DFT results

- CuAlGaS₃Br (Cm, monoclinic), strained +1.5% in shear between [001] and [010]: PBEsol (remark: doubtful) low-frequency dielectric constant 8.4
- RbLi₂BiBr₃Cl₃ (P1, triclinic): r²SCAN maximum first-shell Rb–neighbour separation r_max 3.583 Å
- ordered BaZn₀.₇₅Cd₀.₂₅Sn (Imm2, orthorhombic): PBEsol polycrystalline transverse sound velocity 2.072 km/s, θD from elastic constants 217.3 K
- SrCd₂Al₃ (P6/mmm, hexagonal): optB88-vdW calculated bandgap energy 0.00 eV
- Mg₂CuSn (F4̄3m, cubic): PBEsol (remark: doubtful: the cell is unstable against strain in DFT) stiffness matrix element C11 41.29 GPa, stiffness matrix element C12 65.48 GPa, stiffness matrix element C44 6.55 GPa
- D03 Fe₃Al: PBEsol+DMFT largest lasting magnetic moment of any d shell in the paramagnetic regime 2.298 Bohr magnetons, largest instantaneous d-shell magnetic moment 2.599 Bohr magnetons
- CsRb₂MgBr₅ (Immm, orthorhombic): PBEsol (remark: doubtful) directional harmonic mean hole mass ⟨1/mh*⟩⁻¹ 1.954 m_e
- TiVZn4 (F-43m): MACE-MPA-0 (machine-learned potential) (remark: not the ground state) G_VRH 68.32 GPa, VRH Young's modulus 173.4 GPa, stiffness matrix element C11 223.0 GPa, stiffness matrix element C12 75.95 GPa, stiffness matrix element C44 65.06 GPa, νH 0.269
- wolframite-type GaTaO₄: r²SCAN+D3(BJ) calculated bandgap energy 4.09 eV; vs experiment: band gap = 4.61 eV (powder, diffuse reflectance)
- Zr₆Ti₄CuAg (I4/mmm, tetragonal): PET-MAD-S 1.6 (machine-learned potential) atomic volume 19.9 Å^3/atom
- BeCdSe₂ (I4̄2d, tetragonal): PBEsol θD from elastic constants 277.8 K
- V₃Fe (Pm3̄n, cubic), (001)-plane biaxial strain: -1.5%: HSE06 calculated bandgap energy 0.00 eV
- AgAlO2 (P63/mmc): r²SCAN atomic volume 11.0 Å^3/atom; vs experiment: volume = 11.09 Å³/atom (diffraction)
- CaAlSi (Cmcm, orthorhombic): r²SCAN heat of formation -0.36 eV atom⁻¹
- MgHgZnSe₃ (P3m1, trigonal), (112̄0)-plane biaxial strain: -1%: Hartree-Fock lowest optical phonon frequency at Γ (imaginary shown as negative) 37.01 cm⁻¹
- LiHSe (Cc, monoclinic), ε_[001] = -1.6%, uniaxial: optB88-vdW atomic volume 18.0 Å^3/atom
- K₂TiNbO₆ (Fm3̄m, cubic): PET-OMAD-S (machine-learned potential) (remark: without LO-TO splitting) highest Γ-point phonon frequency 814 cm⁻¹
- Sc₆Ir₃NiPd₂ (Cmmm, orthorhombic): PET-OMat-S (machine-learned potential) bulk modulus K 128 GPa
- Ca₂NiN₂ (C2/m, monoclinic): MACE-MPA-0 (machine-learned potential) lowest optical phonon frequency at Γ (imaginary shown as negative) 108.0 cm⁻¹
- ordered Cd₀.₂Hg₀.₈Se₀.₄Te₀.₆ (R3m, rhombohedral): PBEsol atomic volume 32.1 Å^3/atom
- CsTl2NbSe4 (I-42m): rMGGAC calculated bandgap energy 2.48 eV
- BaTiP₂O₈ (P3̄m1, trigonal): HSE06+BSE binding energy Eb of the lowest-energy direct exciton 1.273 eV, refractive index n at 589 nm with electron-hole interaction 1.933
- SmIrPt (Imma, orthorhombic): SevenNet-l3i5 (machine-learned potential) G_VRH 48.26 GPa, VRH Young's modulus 132.4 GPa, νH 0.371, vL (polycrystal) 3.888 km/s, polycrystalline transverse sound velocity 1.758 km/s, θD from elastic constants 220.9 K
- ordered RbNaSe₀.₅Te₀.₅ (P4mm, tetragonal): r²SCAN0 atomic volume 33.8 Å^3/atom